{"formula": "BaBiAsO₆", "sg": "P312", "xc": "r²SCAN", "average volume per atom [Å³ per atom]": 16}
{"formula": "MoCuAl₄", "sg": "P4/mmm", "xc": "PBEsol", "remark": "without LO-TO splitting", "top zone-centre optical mode [cm-1]": 330}
{"formula": "ZnY₃C", "sg": "Pm3̄m", "xc": "PBEsol", "lowest zone-center optical phonon frequency (negative if imaginary) [cm-1]": 73.36}
{"formula": "In3GaAl2P2As4", "sg": "P1", "xc": "PBEsol", "directional harmonic mean hole mass ⟨1/mh*⟩⁻¹ [m0]": 0.141, "Voigt–Reuss–Hill shear modulus [GPa]": 35.00, "E_Hill [GPa]": 89.45, "highest Gamma-point phonon wavenumber of the calculated cell [cm-1]": 418.1, "ΔE_mix vs. Cm Ga₂AlPAs₂ and Cm In₂AlPAs₂ [meV atom⁻¹]": 3.773, "Hill-averaged Poisson ratio": 0.278}
{"formula": "SrYGa₄", "sg": "I4̄m2", "xc": "HSE06", "heat of formation [eV/atom]": -0.6}
{"formula": "HgNi", "sg": "Pm-3m", "case": "-1.5% biaxial strain in the (001) plane", "xc": "HSE06", "theoretical VBM–CBM gap [eV]": 0.0}
{"formula": "manganese(II) metasilicate", "sg": "R3̄", "case": "under biaxial strain of +0.8% in the (0001) plane", "xc": "PBEsol", "remark": "without LO-TO splitting", "top zone-centre optical mode [cm-1]": 754}
{"formula": "VTa₃Nb₂C₆", "sg": "P3m1", "xc": "HSE06", "electronic DOS in a window of about ±0.4 eV centered on the Fermi energy [states/eV per atom]": 0.294}
{"formula": "ZrSnO4", "sg": "I-4m2", "case": "+0.8% biaxial strain in the (001) plane", "xc": "LDA", "theoretical VBM–CBM gap [eV]": 3.1}
{"formula": "rubidium azide", "sg": "R3̄m", "xc": "HSE06", "theoretical VBM–CBM gap [eV]": 5.1}
{"formula": "BeZnGeTe₄", "sg": "I4̄", "xc": "PBEsol", "elastic stiffness constant C44 [GPa]": 31.98, "Hill-averaged Poisson ratio": 0.247, "vL (polycrystal) [km/s]": 3.540, "transverse elastic wave velocity in the polycrystal [km/s]": 2.053, "Debye temperature from elastic constants [K]": 224.5}
{"formula": "BaCa2Y", "sg": "P4/mmm", "xc": "LDA", "remark": "doubtful: it includes the strain energy of another functional's geometry", "heat of formation [eV/atom]": 0.1}
{"formula": "SrCaLi₂P₂", "sg": "P3̄m1", "xc": "r²SCAN", "ρ_calc [g/cm³]": 2.733, "mean nearest-neighbor separation [Å]": 2.699, "lattice parameter a [Å]": 4.317, "c lattice constant [Å]": 7.661, "average Li-site bond length (3 nearest neighbors) [Å]": 2.497}
{"formula": "InGa₅N₆", "sg": "P3m1", "xc": "HSE06", "average volume per atom [Å³ per atom]": 12}
{"formula": "wurtzite zinc monoselenide", "case": "ε_biax = -4.5% in the (101̄0) plane, all other strains zero", "measured": "unstrained ZnSe (wurtzite, P63mc): band gap = 2.83 eV (300 K)", "xc": "HISS", "theoretical VBM–CBM gap [eV]": 3.3}
{"formula": "In₄Pd₄BiSb₃", "sg": "P4̄3m", "xc": "MACE-MPA-0 (machine-learned potential)", "average volume per atom [Å³ per atom]": 24}
{"formula": "diindium monoxide", "sg": "P6₃mc", "case": "constrained to the Sc₂O lattice", "xc": "MACE-MPA-0 (machine-learned potential)", "remark": "without LO-TO splitting", "top zone-centre optical mode [cm-1]": 244}
{"formula": "Cs2PbClI3Br2", "sg": "Fmm2", "xc": "PBEsol", "highest Gamma-point phonon wavenumber of the calculated cell [cm-1]": 224.7}
{"formula": "MgBeGe2P4", "sg": "I-4", "case": "-3.6% biaxial strain in the (001) plane, other dimensions held", "xc": "r²SCAN", "ΔE vs. the undeformed cell [meV atom⁻¹]": 30.87, "mean biaxial stress (tension positive) [GPa]": -7.522}
{"formula": "calcite calcium carbonate", "case": "under biaxial strain of +2.25% in the (101̄0) plane", "xc": "HSE06", "theoretical lowest direct bandgap [eV]": 7.192}
{"formula": "Na₂BaO₂", "sg": "P3̄m1", "xc": "HSE06", "heat of formation [eV/atom]": -1.8}
{"formula": "ordered SnSe₀.₆Te₀.₄", "sg": "C2/m", "xc": "PET-OMAD-S (machine-learned potential)", "Voigt–Reuss–Hill shear modulus [GPa]": 20.90, "E_Hill [GPa]": 54.76, "Hill-averaged Poisson ratio": 0.310, "vL (polycrystal) [km/s]": 3.442, "transverse elastic wave velocity in the polycrystal [km/s]": 1.806, "Debye temperature from elastic constants [K]": 197.7}
{"formula": "Li₂TeBr₆", "sg": "R3̄", "xc": "HSE06+D3", "highest Gamma-point phonon wavenumber of the calculated cell [cm-1]": 269.7}
{"formula": "wurtzite gallium mononitride", "sg": "P6₃mc", "case": "+2.4% uniaxial deformation along [112̄0]", "measured": "unstrained GaN (P63mc): volume = 11.52 Å³/atom (diffraction)", "xc": "Tersoff (force field)", "average volume per atom [Å³ per atom]": 11}
{"formula": "Zr₂Se", "sg": "P6₃/mmc", "case": "ε_biax = +1.5% in the (112̄0) plane, all other strains zero", "xc": "HSE06", "remark": "without LO-TO splitting", "top zone-centre optical mode [cm-1]": 235}
{"formula": "InGa₃AsSb₃", "sg": "Cm", "xc": "PBEsol", "lowest zone-center optical phonon frequency (negative if imaginary) [cm-1]": 36.55}
{"formula": "Nd3SiN", "sg": "Pm-3m", "xc": "PBEsol", "largest atomic spin magnetic moment [μB]": 3.166, "Hill-averaged Poisson ratio": 0.252, "vL (polycrystal) [km/s]": 4.274, "transverse elastic wave velocity in the polycrystal [km/s]": 2.462, "Debye temperature from elastic constants [K]": 292.4}
{"formula": "elemental nitrogen", "sg": "P6₃/mmc", "case": "P = 1 GPa", "xc": "PBEsol+D3(BJ)", "lowest zone-center optical phonon frequency (negative if imaginary) [cm-1]": -66.65}
{"formula": "TaAl", "sg": "P6̄m2", "xc": "PBEsol", "remark": "without LO-TO splitting", "top zone-centre optical mode [cm-1]": 336}
{"formula": "delafossite CuInO2", "sg": "R-3m", "case": "+2.4% shear strain between [11-20] and [1-100]", "measured": "unstrained CuInO2 (3-layer polytype, R-3m): highest zone-centre phonon = 678 cm⁻¹ (powder, Raman)", "xc": "r²SCAN", "remark": "without LO-TO splitting", "top zone-centre optical mode [cm-1]": 672}
{"formula": "CdSiN₂", "sg": "I4̄2d", "case": "P = 15 GPa", "xc": "PBEsol", "εs": 10}
{"formula": "TiSiC2", "sg": "P-4m2", "case": "+2% uniaxial strain along [001], other dimensions held", "xc": "r²SCAN", "theoretical lowest direct bandgap [eV]": 0.451}